First-principles data

With DFT-HSE06, we obtain for CdGa4Sb4Se (space group Cm) a volume of 28.9 Å³/atom.

With DFT-r2SCAN, we obtain for FeSnAl (space group I4mm, #107) a volume of 15.5 Å³/atom.

Calculations on FeCo$_{4}$Pt$_{8}$ (space group C2/m, #12) (P = 8 GPa) with CHGNet 0.3.0 (machine-learned potential) yield a volume of 13.5 Å³/atom.

Calculations on gamma-glycine (C2H5NO2) (space group P31) with DD-r2SCANH yield a calculated band gap of 9.55 eV. Measurements on it find an optical gap of 4.86 eV (UV-vis transmission).

Calculations on Os$_{2}$Sb$_{2}$TeS (space group P$\bar{1}$, #2) (uniaxial strain ∥ [010]: -2.4%) with DFT-PBEsol yield a volume of 20.0 Å³/atom.

Calculations on In$_{3}$Al$_{2}$N$_{2}$Sb$_{3}$ (space group R3m, #160) with MACE-MPA-0 (machine-learned potential) yield a bulk modulus of 56 GPa.

With DFT-r2SCAN, we obtain for LuVNO (space group P4/mmm, #123) a largest spin moment on one atom of 2.411 μB.

Calculations on TiMnCo$_{4}$Pb$_{2}$ (space group P4/nmm, #129) with DFT (LDA) yield a magnetic moment of 0.87 μB/atom.

With DFT-r2SCAN, we obtain for La$_{2}$S$_{2}$HF (space group P$\bar{6}$m2, #187) a calculated band gap of 2.40 eV.

With DFT-PBEsol, we obtain for Co$_{2}$Ni$_{3}$ (space group I4/mmm, #139) (lattice parameters set to Rh$_{2}$Ni$_{3}$ values) (remark: doubtful) a magnetic moment of 1.11 μB/atom.

With WC, we obtain for Cs$_{4}$Mg$_{2}$SnSi (space group Amm2, #38) a volume of 42.9 Å³/atom.

Calculations on Ti$_{2}$NbTe$_{4}$ (space group C2/m, #12) ((001) in-plane biaxial strain of +2.25%) with TM yield a magnetic moment of 0.14 μB/atom.

Calculations on CO2 (space group R-3m) with HSE06+D3 yield a calculated band gap of 8.37 eV.

Calculations on Nd$_{2}$MnReSn$_{2}$ (space group P$\bar{4}$m2, #115) (P = 4.5 GPa) with DFT-r2SCAN (remark: doubtful: the cell isn't fully relaxed) yield a magnetic moment of 1.71 μB/atom.

Calculations on BAl$_{3}$SbAs$_{3}$ (space group P3m1, #156) with DFT-PBEsol yield a volume of 22.1 Å³/atom.

Calculations on BaGa$_{2}$GeO$_{6}$ (space group R3, #146) (R3-ordered, unlike-pair fraction 33%) with TM yield a calculated band gap of 1.16 eV.

Calculations on Co$_{5}$Al$_{4}$Sn (space group P4/mmm, #123) with PET-OMat-S (machine-learned potential) yield a shear modulus (Hill average) of 77.69 GPa, a Young's modulus (Hill average) of 201.0 GPa, an elastic constant C11 of 244.1 GPa, an elastic constant C12 of 112.9 GPa, an elastic constant C13 of 125.8 GPa and an elastic constant C33 of 244.3 GPa.

Calculations on cubic quadruple perovskite LaMn$_{7}$O$_{12}$ (P = 6 GPa) with DFT-HSE06 yield a magnetic moment of 1.40 μB/atom. In the lab, LaMn7O12 (C2/m) shows a net moment of 0.2 μB/atom (a remanent moment, at a low temperature, by magnetisation measurements, on a polycrystal).

Calculations on Pb$_{2}$STe (space group Pmc2$_{1}$, #26) with DFT-HSE06 (remark: doubtful: it relaxed to a cell whose proportions differ from the given one's by over 8%) yield a calculated smallest direct gap of 1.859 eV.

Calculations on YCoAl$_{4}$ (space group Cmcm, #63) with vdW-DF3-opt2 yield a volume of 17.1 Å³/atom.

Calculations on Hf$_{4}$AgIn$_{3}$ (space group I4/mmm, #139) with mBEEF yield a density of states within about 0.2 eV of the Fermi level of 0.717 states/eV per atom.

With DFT-PBEsol, we obtain for CrFe$_{4}$Rh (space group F$\bar{4}$3m, #216) (+2.25% biaxial strain in (001), no Poisson relaxation) (remark: doubtful) a density of states within about 0.2 eV of the Fermi level of 0.845 states/eV per atom, a spin polarisation near the Fermi level of 10.43 %, a largest spin moment on one atom of 2.461 μB, a magnetocrystalline anisotropy (positive for an easy axis) of -0.019 meV/atom, a magnetocrystalline anisotropy per volume (positive for an easy axis) of -0.249 MJ/m³ and an orbital moment of the most magnetic element of 0.008 μB.

With DFT-HSE06, we obtain for Ca$_{2}$GeS$_{4}$ (space group P2$_{1}$/m, #11) (uniaxial strain ∥ [001]: +2.4%) a longest distance from Ca to its first shell of neighbours of 3.016 Å and a mean transverse strain of -0.619 %.

With DFT-r2SCAN, we obtain for RhCo$_{4}$ (space group I4/m, #87) a density of states within about 0.2 eV of the Fermi level of 0.829 states/eV per atom, a spin polarisation near the Fermi level of -67.04 % and a largest spin moment on one atom of 1.941 μB.

Calculations on SbN2F5 (space group Immm) with rev-vdW-DF2 yield a bulk modulus of 16 GPa.

Calculations on Ta$_{3}$TiW$_{2}$C$_{3}$ (space group P3m1, #156) with WC yield a calculated band gap of 0.00 eV.

Calculations on CaMg$_{5}$Se$_{6}$ (space group C2/m, #12) ((100) in-plane biaxial strain of +1.6%) with DFT-r2SCAN yield a calculated smallest direct gap of 2.977 eV.

Calculations on Sn$_{3}$Si$_{3}$C$_{4}$Ge$_{2}$ (space group Pmm2, #25) with SevenNet-0 (machine-learned potential) yield a lowest optical phonon at the zone centre (negative if imaginary) of 12.24 cm⁻¹.

Calculations on Cd$_{4}$HgZnTe$_{6}$ (space group P3m1, #156) with SG4 yield an electron effective mass of 0.04 m_e.

Calculations on CaTiPb2O6 (space group P4mm) (+1.5% biaxial strain in the (001) plane, other dimensions held) with GLLB-SC yield a hole mass (harmonic mean over directions) of 0.909 m_e.

Calculations on Hf$_{2}$MnPt$_{9}$ (space group P4/mmm, #123) (opposite spins on successive (110) layers) with DFT-PBEsol yield a volume of 15.4 Å³/atom.

Calculations on BaSr$_{2}$Bi$_{2}$O$_{6}$ (space group I4/mmm, #139) with DFT-PBEsol yield a formation energy of -2.03 eV/atom.